| Compound | Symmetry | System | Theory | Remark | Atomic volume [Å³/atom] | measured |
|---|---|---|---|---|---|---|
| YAuSi | P6<sub>3</sub>mc | - | r2SCAN | - | 21 | volume 20.03 Å³/atom (diffraction) |
| Co2HfSi2 | Fmmm | - | PET-OMat-S (machine-learned potential) | - | 13 | - |
| Nb<sub>2</sub>SnS<sub>6</sub> | P-3m1 | - | r2SCAN+rVV10 | - | 21 | - |
| Pb<sub>3</sub>Cd<sub>2</sub>SeTe<sub>4</sub> | R-3m | - | optB88-vdW | - | 31 | - |
| CuAlS<sub>2</sub> | P4<sub>2</sub>/m | - | r2SCAN | - | 24 | CuAlS2 (I-42d): volume 18.57 Å³/atom (diffraction) |
| InScCu2O2Te2 | P4mm | at 10 GPa | PET-OMat-S (machine-learned potential) | - | 16 | - |
| Cs<sub>2</sub>AgRhCl<sub>6</sub> | P-3m1 | - | vdW-DF3-opt2 | - | 28 | - |
| BaNiSnSb | Cmcm | - | HSE06 | - | 26 | - |
| Ni<sub>3</sub>In<sub>2</sub>Bi | P-6m2 | - | r2SCAN | - | 18 | - |
| BaSrMgMoO<sub>6</sub> | F-43m | at 20 GPa | r2SCAN | - | 11 | - |
| KLa2NbO6 | C2/m | +1% biaxial strain in the (001) plane | PBEsol | - | 16 | - |
| RbKSe | Pnma | - | MACE-MPA-0 (machine-learned potential) | - | 37 | - |
| cubic Laves phase TiCr<sub>2</sub> | - | +1% strain applied along the [111] axis | HSE06 | - | 13 | unstrained TiCr2 (P63/mmc): volume 14.05 Å³/atom (diffraction) |
| Mg<sub>6</sub>Hf<sub>2</sub>ZrIn<sub>3</sub> | C2/m | at 6 GPa | MACE-MPA-0 (machine-learned potential) | - | 20 | - |
| MnPt2Ga | Fm-3m | - | LDA | - | 14 | - |
| TaCu<sub>3</sub>Al<sub>2</sub> | P4/mmm | - | optPBE-vdW | - | 14 | - |
| LaHf<sub>3</sub> | P-6m2 | - | r2SCAN+SOC | - | 25 | - |
| InS | C2/m | - | HSE06+D3(BJ) | - | 25 | InS (Pnnm): volume 23.29 Å³/atom (diffraction) |
| Pb<sub>4</sub>GeSn<sub>3</sub> | Amm2 | - | LDA | - | 35 | - |
| Ir4Bi4TeSe3 | R3 | - | PBEsol | - | 21 | - |
| AlGaN2 | R3m | +1.6% biaxial strain in the (0001) plane | PBEsol | - | 11 | - |
| ZnGa<sub>2</sub>GeN<sub>4</sub> | Pm | - | PBEsol | - | 11 | - |
| Be4Se3O | P-43m | - | HSE06 | - | 14 | - |
| Mo<sub>2</sub>IrRu<sub>5</sub>Al<sub>4</sub> | I4/mmm | - | optPBE-vdW | - | 14 | - |
| LaLuZrGa2 | I-4m2 | at 4 GPa | r2SCAN | - | 24 | - |
| W2IrRh | P4/mmm | - | optB88-vdW | - | 15 | - |
| GeSeSO<sub>8</sub> | Cm | - | rVV10 | - | 13 | - |
| InZnF3 | Pm-3m | - | vdW-DF-cx | - | 14 | - |
| V<sub>6</sub>CN<sub>2</sub> | P-31m | - | MS-PBEl | - | 11 | - |
| LiY<sub>2</sub>C<sub>3</sub>O<sub>9</sub>F | P-6m2 | - | vdW-DF2 | - | 11 | - |
| Ca<sub>3</sub>AlO | Pm-3m | +0.5% strain applied along the [110] axis | LDA | doubtful: the k-mesh, or the interpolation on it, may be too coarse | 21 | - |
| KInSTe | Cc | - | PBEsol | - | 33 | - |